First-principles data

With rVV10, we obtain for C2F4 in P21/c (at 2 GPa) a V/N of 11.0 Å³/atom. With DFT-LDA, we obtain for CuPt-ordered InAlP<sub>2</sub> in R3m (3 GPa) a V/N of 21.7 Å³/atom. Calculations on InZn<sub>4</sub>Al<sub>2</sub> in C2/m with r2SCAN meta-GGA yield a V/N of 16.8 Å³/atom. Calculations on Mg3Cd3Se2Te4 in P3m1 (-0.5% biaxial strain in the (0001) plane) with DFT (PBEsol) yield a V/N of 31.2 Å³/atom. Calculations on Pb<sub>2</sub>SSe in I4<sub>1</sub>/amd with B3PW91 yield a V/N of 28.2 Å³/atom. Calculations on SnPtS4 in P-3m1 (at 2 GPa) with SevenNet-0+D3(BJ) (machine-learned potential) yield a V/N of 19.0 Å³/atom. With DFT (PBEsol), we obtain for LuTaO<sub>4</sub> in I4<sub>1</sub>/a a V/N of 11.7 Å³/atom. As measured, LuTaO4 (P2/c) has a volume of 11.92 Å³/atom (diffraction). Calculations on Hg<sub>5</sub>S<sub>3</sub>SeTe in Imm2 with PET-OMAD-S (machine-learned potential) yield a V/N of 27.8 Å³/atom. With r2SCAN meta-GGA, we obtain for MgAg<sub>2</sub>SnSe<sub>4</sub> in P-42m (+3% [001] uniaxial strain) a V/N of 27.5 Å³/atom. Calculations on Sb2OSeS in P1 with DFT (PBEsol) (remark: doubtful: the cells may differ in a second way, such as a distortion that only some of them made, so their differences needn't come from the stated change) yield a V/N of 22.4 Å³/atom. Calculations on ZrNiCuAl in F-43m (biaxial ε<sub>∥</sub> = +0.75%, (001) plane) with MACE-MPA-0 (machine-learned potential) yield a V/N of 14.9 Å³/atom. Calculations on Fe<sub>2</sub>CoSi in I-4m2 with SOGGA11 yield a V/N of 11.5 Å³/atom.